| Formula | Space group | System | measured | Method | E<sub>vac</sub> − E<sub>VBM</sub> [eV] |
|---|---|---|---|---|---|
| CdTeMoO6 | P-421m | sheet, 1 layer | - | optB88-vdW | 8.31 |
| hexagonal ZnSe(11-20) surface | - | 8.1 Å thick film | ZnSe (F-43m): ionisation energy 6.7 eV (approximate value) | HSE06@PBE | 6.55 |
| cubic diamond (C) | - | (110) surface, 8.8 Å thick hydrogen-passivated film | - | HSE06@PBE | 3.65 |
| ZnSnSb2 | I-42d | (110) surface, 9.0 Å film | - | r2SCAN | 4.74 |
| rhombohedral gallium aluminum oxide (GaAlO<sub>3</sub>) | #161 | (11-20) surface, 9.8 Å thick film | - | HSE06@PBE | 8.40 |
| In2AlSb2As | P3m1 | (11-20) surface, 8.9 Å film | - | LDA | 4.95 |
| rhombohedral In<sub>2</sub>CS(11-20) surface | #160 | 5.7 Å thick film | - | PBEsol | 4.80 |
| monoclinic BiSb<sub>3</sub>Se<sub>2</sub>Te<sub>4</sub> | #8 | 2D sheet, number of layers: 2 | - | PBE+D3(BJ) | 4.85 |
| rhombohedral BiI3 | R-3 | sheet, 2 layers | BiI3 (R-3): ionisation energy 6.3 eV (film, ultraviolet photoelectron spectroscopy) | HSE06@PBE | 6.85 |
| hafnium oxide (HfO<sub>2</sub>) | - | slab model of the (100) surface, thickness: approx. 12 Å | - | LDA | 7.97 |
| GaSe | - | sheet | - | MS2 | 6.00 |
| Ga5As2Sb3 | - | (100) film, about 8 Å thick ({110} on the underlying cubic axes), with N for the outermost As | - | HSE06 | 5.11 |
| Cu3In2AlO6 | C2/m | (100) surface, 15.2 Å film | - | PBEsol | 5.04 |
| orthorhombic Na<sub>2</sub>SeO<sub>4</sub>(010) surface | #70 | 7.8 Å thick film | - | PBE | 6.88 |
| LuNbO4 | P21 | (001) surface, 16.0 Å film | - | PBE | 3.83 |
| hexagonal titanium sulfide (TiS<sub>2</sub>) | #194 | 2D sheet, 1L | - | rev-vdW-DF2 | 6.94 |